Calculated properties

* rhombohedral AlGa$_{2}$N$_{3}$ [R3, #146]: rVV10 computed band gap 2.20 eV [measured: AlGa2N3 (alloy, P63mc): band gap = 4.09 eV (film, photoluminescence peak)]
* Cs2PbSnI6 [P4/m], -3% biaxial strain in the (001) plane: PBEsol strain normal to the (001) plane 1.466 %
* HgSnSe$_{2}$, two-dimensional (2D) nanosheet: PBEsol (remark: doubtful) work function 4.68 eV
* trigonal AlB$_{3}$N$_{4}$ [P3m1, #156], +2% biaxial strain in the (11-20) plane: GW (G0W0@PBE) computed smallest direct gap 6.145 eV
* GaSbSeTe2, sheet: HSE06 ionization potential 5.45 eV
* cubic Cs$_{2}$SnF$_{6}$ (cesium hexafluorostannate) [Fm-3m, #225]: PBEsol shear modulus (Hill average) 8.01 GPa, Young's modulus (Hill average) 21.25 GPa, elastic constant C11 30.50 GPa, elastic constant C12 15.31 GPa, elastic constant C44 8.31 GPa
* pyrochlore lead pyrotantalate [Fd-3m, #227]: PBE lattice constant a 10.81 Å, density 9.340 g/cm³, mean distance to the nearest neighbour 2.105 Å, shortest distance from O to its first shell of neighbours 2.017 Å, longest distance from O to its first shell of neighbours 2.341 Å
* Mn2CoNiGe2 [P-6m2]: MACE-MPA-0 (machine-learned potential) energy of formation -0.24 eV per atom
* InGa3As4 [P-43m], +2.4% biaxial strain in the (001) plane, other dimensions held: r2SCAN computed smallest direct gap 0.186 eV [measured: In0.25Ga0.75As (alloy, F-43m): band gap = 1.18 eV (film, strained on GaAs, optical measurement)]
* BiOF [R-3m], -1.2% biaxial strain in the (0001) plane: PBEsol volume 15.1 Å³ per atom [measured: unstrained BiOF (P4/nmm): volume = 14.66 Å³/atom (diffraction)]
* hexagonal BP (boron phosphide) [P6$_{3}$/mmc, #194]: r2SCAN computed band gap 0.16 eV [measured: BP (phase not stated): band gap = 2.1 eV (approximate value)]
* trirutile-type magnesium tantalate: HSE06@PBE computed smallest direct gap 4.814 eV [measured: optical gap = 4.28 eV (at an unstated temperature, from the absorption edge in transmission, on a single crystal)]